Calculations on Mg$_{6}$SbPN$_{2}$ (space group P4/mmm) with DFT-r2SCAN (remark: without LO-TO splitting) yield a top optical phonon of 582 cm⁻¹.

With r2SCAN+rVV10, we obtain for Li4CaSn4Te7 (space group P21/m) a calculated Kane energy of the transition across the least direct gap of 0.92 eV.

Calculations on Cs$_{2}$PbSnF$_{6}$ (space group R3) with r2SCAN+rVV10 yield an energy of formation of -2.71 eV per atom.

Calculations on Na2LaPdBi4 (space group P4/nmm) with r2SCAN+rVV10 yield a highest plasma frequency of any direction of 5.78 eV and a difference between the highest and the lowest plasma frequency of 4.17 eV.

With r2SCAN+rVV10, we obtain for cotunnite-type barium dibromide a density of 4.90 g/cm³, an energy above competing phases of -834 meV/atom and a cohesive energy of 4.29 eV/atom. When it is measured, the density is 4.79 g/cm³ and the cohesive energy is 3.97 eV per atom.

Calculations on Li$_{2}$CdGeS$_{4}$ (space group I$\bar{4}$) with DFT-HSE06 yield a calculated band gap of 3.70 eV. Experiment gives Li2CdGeS4 (Pmn21) a band gap of 3.05 eV (powder, diffuse reflectance).

With r2SCAN+rVV10, we obtain for Cs2Tc3Ge3 (space group P-6m2) a volume of 27.7 Å³ per atom.

With r2SCAN, from the optical spectrum, we obtain for Ca$_{2}$GaGe$_{3}$ (space group P6$_{3}$/mmc) a plasma energy of the free electrons of 3.61 eV.

With PBEsol with the coupling to phonons, we obtain for Cu$_{3}$ZrSe$_{4}$ (space group P$\bar{4}$3m) a Sommerfeld coefficient γ of 21.59 mJ/(mol K²).

Calculations on CaAlCH (space group P4/nmm) with DFT-r2SCAN yield a volume of 12.9 Å³ per atom.

Calculations on FeHF$_{4}$ (space group Imma) with r2SCAN+U yield a largest atomic moment of 4.08 μB, a magnetisation of 0.00 T and a lead of parallel spins over the best other order of -158 meV per magnetic atom.

With r2SCAN+rVV10, we obtain for K2Ba2Pt (space group R3m) a share of sunlight that a flat surface absorbs of 47 %.

With r2SCAN+rVV10, we obtain for NaRaF$_{3}$ (space group Pm$\bar{3}$m) a volume of 15.2 Å³ per atom.

Calculations on NaBiS2 (space group I41/amd) with DFT-HSE06 yield a calculated least direct gap of 1.30 eV. Experiment gives NaBiS2 (alloy, Fm-3m) a band gap of 1.4 eV (nanostructure, optical absorption).

With r2SCAN+rVV10, from the Fermi surface, we obtain for La$_{2}$TeI$_{2}$ (space group P$\bar{3}$m1) a mean plasma frequency of 2.67 eV.

With DFT-r2SCAN, we obtain for LiBeN (space group P4/nmm) an electronic permittivity of 4.13, a lowest optical vibration at Γ of 181 cm⁻¹, a highest vibration at Γ, with the longitudinal shift of 968 cm⁻¹, a static birefringence of 2.32 and a lowest polar vibration of 181 cm⁻¹.